First-principles data

DFT (PBEsol) run on intermetallic IrIn₆ (P4/mmm, #123), at 1 GPa finished: average volume per atom = 23 A^3/atom
DFT (PBEsol) run on Ca2LaTaO6 (R-3), -1.6% biaxial strain in the (0001) plane (remark: without LO-TO splitting) finished: top zone-centre optical mode = 771 cm-1
WC run on scandium indium oxide Sc₃InO (Pm-3m, #221) finished: formation energy per atom = -1.6 eV per atom
DFT (r2SCAN) run on LiMn₂IO₆ (R3, #146) finished: magnetic moment = 0.2 μB/atom
r²SCAN+D3(BJ) run on Na₂H₂S (C2/c, #15) (remark: doubtful: it includes the strain energy of another functional's geometry) finished: formation energy per atom = -0.8 eV per atom
HSE06+BSE run on zinc-blende AlP (F-43m, #216), +3% biaxial strain in the (111) plane, other dimensions held finished: refractive index at 589 nm including excitonic effects = 3.204; vs lab value: unstrained AlP (zincblende, F-43m): refractive index 3 (300 K)
PET-OMat-S (machine-learned potential) run on indium chromium nickel oxide In₃Cr₂NiO₆ (C2/m, #12) (remark: not the ground state) finished: bulk modulus K = 124 GPa
HSE06@PBE run on magnesium zinc oxide MgZnO₂ (I4₁/amd, #141) finished: computed lowest direct bandgap = 4.773 eV; vs lab value: MgZnO2 (alloy, P63mc): band gap 4.5 eV (film)
DFT (PBEsol) run on Sn2PbSiO8 (C2/m) finished: average volume per atom = 11 A^3/atom
MS0 run on sodium lithium molybdenum fluoride Na₂LiMoF₆ (Fm-3m, #225) finished: average volume per atom = 13 A^3/atom
r²SCAN+rVV10 run on Zr₂SSe₂Te (P3m1, #156) (remark: without LO-TO splitting) finished: top zone-centre optical mode = 302 cm-1
DFT (PBEsol) run on Na₂PH (I4mm, #107) (remark: doubtful; without LO-TO splitting) finished: top zone-centre optical mode = 2164 cm-1